DFT results

a learned potential, on a structure that the potential relaxed and DFT didn't run on lanthanum niobium molybdenum sulfide (La₃Nb₃Mo₇S₂₃) [C2/m] finished: MLIP-relaxed volume (no DFT relaxation) = 18.76 Å³/atom, formation energy from a machine-learning potential on its own relaxed structure without DFT relaxation = -1.341 eV atom⁻¹, energy relative to competing phases from a machine-learning potential, on a geometry optimized with the potential but not with DFT = 31 meV/atom
a learned potential, on a structure that the potential relaxed and DFT didn't run on NaFe₂AsN [Cmcm] finished: MLIP-relaxed volume (no DFT relaxation) = 13.41 Å³/atom, formation energy from a machine-learning potential on its own relaxed structure without DFT relaxation = -0.141 eV atom⁻¹, energy relative to competing phases from a machine-learning potential, on a geometry optimized with the potential but not with DFT = 71 meV/atom
a learned potential, on a structure that the potential relaxed and DFT didn't run on barium cobalt phosphide (BaCoP) [P6₃/mmc] finished: MLIP-relaxed volume (no DFT relaxation) = 22.06 Å³/atom, formation energy from a machine-learning potential on its own relaxed structure without DFT relaxation = -0.676 eV atom⁻¹, energy relative to competing phases from a machine-learning potential, on a geometry optimized with the potential but not with DFT = 195 meV/atom
a learned potential, on a structure that the potential relaxed and DFT didn't run on sodium ruthenium oxide (Na₃Ru₂O₈) [R3̄m] finished: MLIP-relaxed volume (no DFT relaxation) = 13.81 Å³/atom, formation energy from a machine-learning potential on its own relaxed structure without DFT relaxation = -1.150 eV atom⁻¹, energy relative to competing phases from a machine-learning potential, on a geometry optimized with the potential but not with DFT = 75 meV/atom
a learned potential, on a structure that the potential relaxed and DFT didn't run on Li2MgC2O6 [P-1] finished: MLIP-relaxed volume (no DFT relaxation) = 9.19 Å³/atom, formation energy from a machine-learning potential on its own relaxed structure without DFT relaxation = -2.206 eV atom⁻¹, energy relative to competing phases from a machine-learning potential, on a geometry optimized with the potential but not with DFT = 15 meV/atom
a learned potential, on a structure that the potential relaxed and DFT didn't run on Li2Mn2O5 [P-1] finished: MLIP-relaxed volume (no DFT relaxation) = 9.41 Å³/atom, formation energy from a machine-learning potential on its own relaxed structure without DFT relaxation = -2.057 eV atom⁻¹, energy relative to competing phases from a machine-learning potential, on a geometry optimized with the potential but not with DFT = 52 meV/atom
a learned potential, on a structure that the potential relaxed and DFT didn't run on K2Ti2As2O [C2/m] finished: MLIP-relaxed volume (no DFT relaxation) = 24.57 Å³/atom, formation energy from a machine-learning potential on its own relaxed structure without DFT relaxation = -1.175 eV atom⁻¹, energy relative to competing phases from a machine-learning potential, on a geometry optimized with the potential but not with DFT = 161 meV/atom
a learned potential, on a structure that the potential relaxed and DFT didn't run on AlB₃O₆ [C2/c] finished: MLIP-relaxed volume (no DFT relaxation) = 9.07 Å³/atom, formation energy from a machine-learning potential on its own relaxed structure without DFT relaxation = -2.842 eV atom⁻¹, energy relative to competing phases from a machine-learning potential, on a geometry optimized with the potential but not with DFT = 62 meV/atom
a learned potential, on a structure that the potential relaxed and DFT didn't run on sodium niobium oxide (Na₂Nb₄O₁₁) [C2] finished: MLIP-relaxed volume (no DFT relaxation) = 11.94 Å³/atom, formation energy from a machine-learning potential on its own relaxed structure without DFT relaxation = -2.761 eV atom⁻¹, energy relative to competing phases from a machine-learning potential, on a geometry optimized with the potential but not with DFT = 29 meV/atom [measured: Na2Nb4O11 (C2/c): volume = 12.01 Å³/atom (diffraction)]
a learned potential, on a structure that the potential relaxed and DFT didn't run on Na₂BeSi₃O₈ [P4̄] finished: MLIP-relaxed volume (no DFT relaxation) = 12.12 Å³/atom, formation energy from a machine-learning potential on its own relaxed structure without DFT relaxation = -2.981 eV atom⁻¹, energy relative to competing phases from a machine-learning potential, on a geometry optimized with the potential but not with DFT = 14 meV/atom
a learned potential, on a structure that the potential relaxed and DFT didn't run on YMnAs [P-62m] finished: MLIP-relaxed volume (no DFT relaxation) = 18.87 Å³/atom, formation energy from a machine-learning potential on its own relaxed structure without DFT relaxation = -0.913 eV atom⁻¹, energy relative to competing phases from a machine-learning potential, on a geometry optimized with the potential but not with DFT = 271 meV/atom
a learned potential, on a structure that the potential relaxed and DFT didn't run on lutetium chromium oxide (Lu₅Cr₃O₁₂) [P2₁/c] finished: MLIP-relaxed volume (no DFT relaxation) = 11.12 Å³/atom, formation energy from a machine-learning potential on its own relaxed structure without DFT relaxation = -3.351 eV atom⁻¹, energy relative to competing phases from a machine-learning potential, on a geometry optimized with the potential but not with DFT = 55 meV/atom
a learned potential, on a structure that the potential relaxed and DFT didn't run on V-Co-Pt compound VCo₅Pt₂ [Amm2] finished: MLIP-relaxed volume (no DFT relaxation) = 12.10 Å³/atom, formation energy from a machine-learning potential on its own relaxed structure without DFT relaxation = -0.208 eV atom⁻¹, energy relative to competing phases from a machine-learning potential, on a geometry optimized with the potential but not with DFT = 17 meV/atom
a learned potential, on a structure that the potential relaxed and DFT didn't run on barium strontium ruthenium oxide (Ba₂Sr₂Ru₂O₉) [P321] finished: MLIP-relaxed volume (no DFT relaxation) = 14.30 Å³/atom, formation energy from a machine-learning potential on its own relaxed structure without DFT relaxation = -2.251 eV atom⁻¹, energy relative to competing phases from a machine-learning potential, on a geometry optimized with the potential but not with DFT = 24 meV/atom
a learned potential, on a structure that the potential relaxed and DFT didn't run on iron oxide (Fe₂O₃) [C2/m] finished: MLIP-relaxed volume (no DFT relaxation) = 10.88 Å³/atom, formation energy from a machine-learning potential on its own relaxed structure without DFT relaxation = -1.708 eV atom⁻¹, energy relative to competing phases from a machine-learning potential, on a geometry optimized with the potential but not with DFT = 45 meV/atom [measured: Fe2O3 (R-3c): volume = 10.06 Å³/atom (diffraction); Fe2O3 (α, R-3c): formation enthalpy = -825.5 kJ/mol, or -1.7111 eV/atom (298 K)]
a learned potential, on a structure that the potential relaxed and DFT didn't run on LiTlAsF5 [P-1] finished: MLIP-relaxed volume (no DFT relaxation) = 16.09 Å³/atom, formation energy from a machine-learning potential on its own relaxed structure without DFT relaxation = -2.287 eV atom⁻¹, energy relative to competing phases from a machine-learning potential, on a geometry optimized with the potential but not with DFT = 86 meV/atom
a learned potential, on a structure that the potential relaxed and DFT didn't run on TiSi [P213] finished: MLIP-relaxed volume (no DFT relaxation) = 15.25 Å³/atom, formation energy from a machine-learning potential on its own relaxed structure without DFT relaxation = -0.430 eV atom⁻¹, energy relative to competing phases from a machine-learning potential, on a geometry optimized with the potential but not with DFT = 278 meV/atom [measured: TiSi (Pnma): formation enthalpy = -143 kJ/mol (mass spectrometry)]
a learned potential, on a structure that the potential relaxed and DFT didn't run on lanthanum zinc oxide (La₂ZnO₄) [P2₁] finished: MLIP-relaxed volume (no DFT relaxation) = 15.55 Å³/atom, formation energy from a machine-learning potential on its own relaxed structure without DFT relaxation = -3.013 eV atom⁻¹, energy relative to competing phases from a machine-learning potential, on a geometry optimized with the potential but not with DFT = 180 meV/atom
a learned potential, on a structure that the potential relaxed and DFT didn't run on SbBO₄ [Cmcm] finished: MLIP-relaxed volume (no DFT relaxation) = 9.71 Å³/atom, formation energy from a machine-learning potential on its own relaxed structure without DFT relaxation = -1.934 eV atom⁻¹, energy relative to competing phases from a machine-learning potential, on a geometry optimized with the potential but not with DFT = 68 meV/atom
a learned potential, on a structure that the potential relaxed and DFT didn't run on rubidium strontium iridium oxide (Rb₂Sr₂Ir₂O₉) [P6₃/mmc] finished: MLIP-relaxed volume (no DFT relaxation) = 15.65 Å³/atom, formation energy from a machine-learning potential on its own relaxed structure without DFT relaxation = -1.650 eV atom⁻¹, energy relative to competing phases from a machine-learning potential, on a geometry optimized with the potential but not with DFT = -5 meV/atom
a learned potential, on a structure that the potential relaxed and DFT didn't run on calcium titanium fluoride (Ca₃Ti₄F₂₂) [P2] finished: MLIP-relaxed volume (no DFT relaxation) = 16.14 Å³/atom, formation energy from a machine-learning potential on its own relaxed structure without DFT relaxation = -3.742 eV atom⁻¹, energy relative to competing phases from a machine-learning potential, on a geometry optimized with the potential but not with DFT = 13 meV/atom
a learned potential, on a structure that the potential relaxed and DFT didn't run on iron aluminum silicide (FeAl₂Si₂) [P4bm] finished: MLIP-relaxed volume (no DFT relaxation) = 14.02 Å³/atom, formation energy from a machine-learning potential on its own relaxed structure without DFT relaxation = 0.037 eV atom⁻¹, energy relative to competing phases from a machine-learning potential, on a geometry optimized with the potential but not with DFT = 261 meV/atom
a learned potential, on a structure that the potential relaxed and DFT didn't run on Nd₃O₁₃H₁₇ [Pm] finished: MLIP-relaxed volume (no DFT relaxation) = 8.58 Å³/atom, formation energy from a machine-learning potential on its own relaxed structure without DFT relaxation = -1.739 eV atom⁻¹, energy relative to competing phases from a machine-learning potential, on a geometry optimized with the potential but not with DFT = 24 meV/atom
a learned potential, on a structure that the potential relaxed and DFT didn't run on CuAsS [Imm2] finished: MLIP-relaxed volume (no DFT relaxation) = 19.11 Å³/atom, formation energy from a machine-learning potential on its own relaxed structure without DFT relaxation = -0.161 eV atom⁻¹, energy relative to competing phases from a machine-learning potential, on a geometry optimized with the potential but not with DFT = 80 meV/atom [measured: CuAsS (Pnma): volume = 19.35 Å³/atom (298 K, diffraction), formation enthalpy = -64.3 kJ/mol (at 298 K, by electromotive force measurements)]
a learned potential, on a structure that the potential relaxed and DFT didn't run on NaLu₂HF₆ [P3] finished: MLIP-relaxed volume (no DFT relaxation) = 11.72 Å³/atom, formation energy from a machine-learning potential on its own relaxed structure without DFT relaxation = -3.624 eV atom⁻¹, energy relative to competing phases from a machine-learning potential, on a geometry optimized with the potential but not with DFT = 31 meV/atom
a learned potential, on a structure that the potential relaxed and DFT didn't run on lithium gold oxide (LiAuO₂) [C2/m] finished: MLIP-relaxed volume (no DFT relaxation) = 10.99 Å³/atom, formation energy from a machine-learning potential on its own relaxed structure without DFT relaxation = -0.932 eV atom⁻¹, energy relative to competing phases from a machine-learning potential, on a geometry optimized with the potential but not with DFT = 77 meV/atom
a learned potential, on a structure that the potential relaxed and DFT didn't run on lithium dysprosium sulfide (Li₃DyS₃) [P6₃/mmc] finished: MLIP-relaxed volume (no DFT relaxation) = 20.59 Å³/atom, formation energy from a machine-learning potential on its own relaxed structure without DFT relaxation = -1.702 eV atom⁻¹, energy relative to competing phases from a machine-learning potential, on a geometry optimized with the potential but not with DFT = 178 meV/atom
a learned potential, on a structure that the potential relaxed and DFT didn't run on cesium cobalt manganese telluride (CsCoMnTe₂) [I4̄m2] finished: MLIP-relaxed volume (no DFT relaxation) = 29.55 Å³/atom, formation energy from a machine-learning potential on its own relaxed structure without DFT relaxation = -0.613 eV atom⁻¹, energy relative to competing phases from a machine-learning potential, on a geometry optimized with the potential but not with DFT = 114 meV/atom
a learned potential, on a structure that the potential relaxed and DFT didn't run on MgAl2Se4 [R-3m] finished: MLIP-relaxed volume (no DFT relaxation) = 22.85 Å³/atom, formation energy from a machine-learning potential on its own relaxed structure without DFT relaxation = -0.654 eV atom⁻¹, energy relative to competing phases from a machine-learning potential, on a geometry optimized with the potential but not with DFT = 559 meV/atom
a learned potential, on a structure that the potential relaxed and DFT didn't run on Y2Mn6O9 [C2/m] finished: MLIP-relaxed volume (no DFT relaxation) = 12.13 Å³/atom, formation energy from a machine-learning potential on its own relaxed structure without DFT relaxation = -2.553 eV atom⁻¹, energy relative to competing phases from a machine-learning potential, on a geometry optimized with the potential but not with DFT = 60 meV/atom
a learned potential, on a structure that the potential relaxed and DFT didn't run on lanthanum aluminum bromide (La₂Al₃Br₁₅) [R32] finished: MLIP-relaxed volume (no DFT relaxation) = 52.73 Å³/atom, formation energy from a machine-learning potential on its own relaxed structure without DFT relaxation = -1.670 eV atom⁻¹, energy relative to competing phases from a machine-learning potential, on a geometry optimized with the potential but not with DFT = 36 meV/atom
a learned potential, on a structure that the potential relaxed and DFT didn't run on lithium scandium molybdenum carbide (LiSc₂MoC₂) [P6₃/mmc] finished: MLIP-relaxed volume (no DFT relaxation) = 15.26 Å³/atom, formation energy from a machine-learning potential on its own relaxed structure without DFT relaxation = -0.338 eV atom⁻¹, energy relative to competing phases from a machine-learning potential, on a geometry optimized with the potential but not with DFT = 119 meV/atom